Simulation summary

At the DFT (PBEsol) level, In₅GaPAs₅ [P3m1] (+0.75% biaxial strain in the (0001) plane) shows an E_strain of 1.097 meV/atom and an average in-plane normal stress (+ tensile, − compressive) of 0.895 GPa.

At the MACE-MPA-0 (machine-learned potential) level, RhCo [R3̄m] shows a volume per atom of 13.0 A^3/atom.

At the r2SCAN meta-GGA level, TiWAl₆ [C2/m] (+3% uniaxial strain along [010]) shows a longest Ti bond length in the first coordination shell of 2.852 Å and a mean ε_trans of -0.722 %.

At the GFN1-xTB (tight binding) level, Ga₄P₂AsSb [Pmm2] shows a bulk modulus of 63 GPa.

According to revPBE, MoHfCN [P4/mmm] has a calculated energy band gap of 0.00 eV.

According to PBE+D3(BJ), Mo₂Se₃Te [P3m1] (-3% biaxial strain in the (0001) plane) has a unit cell dimension a of 3.231 Å, a lattice constant c of 13.13 Å, a ρ of 7.780 g/cm3, an average nearest-neighbour interatomic distance of 2.545 Å, a min. Te–1NN distance of 2.694 Å and a longest Te bond length in the first coordination shell of 2.694 Å.

According to DFT (PBEsol), SrCuNiAs₂ [I4̄m2] (-1.5% uniaxial strain along [100]) has a lattice constant c of 10.49 Å, a ρ of 6.807 g/cm3, an average nearest-neighbour interatomic distance of 2.549 Å, a min. As–1NN distance of 2.383 Å, a longest As bond length in the first coordination shell of 2.399 Å and a mean ε_trans of 0.710 %.

According to SevenNet-0 (machine-learned potential), Ba₂OTe [R3̄m] (remark: without LO-TO splitting) has a maximum zone-center phonon frequency (no LO-TO splitting) of 203 cm⁻¹.

At the DFT (PBEsol) level, PtPdSn8 [C222] shows a DOS within ~0.2 eV of EF of 0.347 states/eV per atom.

At the SCAN level, Heusler ZnCo₂Ge (on the lattice of FeCo2Ge) shows a net spin moment of 0.26 μ_B/atom.

At the DFT-LDA level, GeYSbS4 [I-4m2] shows a volume per atom of 22.0 A^3/atom.

At the GFN1-xTB (tight binding) level, B6N5P [Amm2] shows a volume per atom of 9.7 A^3/atom.

According to DFT (PBEsol), lanthanum iron oxide [Pm3̄m] (at 1.5 GPa) has a DOS within ~0.2 eV of EF of 0.481 states/eV per atom, a spin polarization near the Fermi level of -64.96 % and a maximum atom-resolved spin moment of 2.379 μB. In the lab, LaFeO3 (orthorhombic perovskite, Pnma) at ambient pressure shows an ordered moment of 4.6 μB (for Fe).

At the DFT (PBEsol) level, forsterite (dimagnesium silicate) (-0.8% uniaxial strain along [100]) shows an orientationally averaged effective hole mass (harmonic average) of 2.078 mₑ, an E_strain of 0.406 meV/atom and a tension-positive uniaxial stress of -1.358 GPa.

At the DFT (PBE) level, a freestanding sheet of MoSeTe (+1.5% uniaxial strain in its plane, at right angles to a shortest lattice vector) (remark: doubtful) shows an electron affinity χ of 4.29 eV.

At the WC level, RuGa [Pm3̄m] (on the lattice of RuSi) shows a DOS within ~0.2 eV of EF of 0.779 states/eV per atom and a Fermi velocity averaged over the Fermi surface of 5.339 10⁵ m/s.